Compound & Symmetry & System & measured & Theory & Remark & Result \\
\hline
LiCaSb & P4/nmm, #129 & - & - & DFT-LDA & doubtful & conduction-band effective mass 0.19 mₑ \\
SrAgAl$_{6}$ & P4/mmm, #123 & - & - & PET-OMat-S (machine-learned potential) & without LO-TO splitting & maximum zone-center phonon frequency (no LO-TO splitting) 364 cm^-1 \\
monoclinic AlNbO4 & C2/m & - & - & B3PW91 & - & calculated smallest direct gap 5.645 eV \\
cobalt phosphosulfide & Pmn2$_{1}$, #31 & - & CoPS (pyrite-type derivative, tetragonal): band gap 0.4 eV (298 K) & TM & - & calculated energy gap 0.23 eV \\
NiWO4 & P2/c & +2% biaxial strain in the (001) plane & unstrained NiWO4 (P2/c): volume 10.65 Å³/atom (diffraction) & hybrid DFT (HSE06) & not the ground state & atomic volume 11.0 Å3/atom \\
Cd$_{5}$S$_{3}$Se$_{2}$ & R3m, #160 & - & - & hybrid DFT (HSE06) & - & calculated energy gap 1.61 eV \\
FePt$_{2}$Ni & P4/mmm, #123 & -2.25% strain along [001], no Poisson relaxation & - & DFT (r2SCAN) & - & magnetic moment per atom 1.29 Bohr magnetons per atom \\
Pd$_{5}$Ni & P4/mmm, #123 & - & - & DFT (PBEsol) & - & lowest Γ-point phonon frequency excluding acoustic modes (imaginary reported as negative) 78.71 cm^-1 \\
BaB2SiO6 & R-3 & - & - & PET-MAD-S 1.6 (machine-learned potential) & - & lowest Γ-point phonon frequency excluding acoustic modes (imaginary reported as negative) 113.3 cm^-1; average lattice thermal conductivity at 300 K 5.355 W/(m·K); lattice thermal conductivity perpendicular to the c axis at 300 K 6.860 W/(m·K); c-axis phonon thermal conductivity κ$_{ph}$ at T = 300 K 2.345 W/(m·K); average lattice thermal conductivity of the isotopically pure crystal at 300 K 5.412 W/(m·K) \\
Cu$_{2}$CdGeSe$_{2}$S$_{2}$ & P1, #1 & - & - & DFT (PBEsol) & - & atomic volume 21.0 Å3/atom \\
MgGe$_{2}$ & R$\bar{3}$m, #166 & - & - & DFT (PBEsol) & - & phonon-limited basal-plane resistivity at 300 K 49.68 micro-ohm cm; c-axis resistivity due to electron-phonon scattering at 300 K 24.12 micro-ohm cm; electron-phonon coupling constant λ 0.721; 300 K electron mean free path 5.193 nm \\
LiAgTe & Cmme, #67 & - & - & r²SCAN-L & - & hole effective mass (harmonic mean over directions) 0.579 mₑ \\
LaAg2InO4 & P-3m1 & - & - & DFT (r2SCAN) & - & conduction-band effective mass 0.39 mₑ \\
ZrCo$_{3}$Al$_{2}$ & P4/mmm, #123 & - & - & DFT (r2SCAN) & - & lattice constant a 2.861 Å; c-axis lattice parameter 9.346 Å; calculated density 6.989 g/cm^3; mean distance to the closest neighbouring atom 2.505 Å; mean Zr–neighbor distance (8 nearest neighbors) 2.741 Å \\
La$_{6}$P$_{2}$Se$_{3}$S & C2, #5 & - & - & BLYP & - & density of states N(E) averaged over approximately E$_{F}$ ± 0.4 eV 0.508 states/eV per atom \\
Ti5Nb3 & P4/mmm & - & - & hybrid DFT (HSE06) & - & calculated energy gap 0.00 eV \\